Computed values

Experiment gives I1 Mn1 Sb1 Se2 (C2/m) a volume of 27.15 Å³/atom (153 K, diffraction). r2SCAN+rVV10 gives monoclinic I1 Mn1 Sb1 Se2 in C2/m a V/N of 27.0 Å3/atom.
HSE06 predicts that monoclinic K1 S3 Ta1 in Cc has a magnetic moment per atom of 0.00 μB per atom.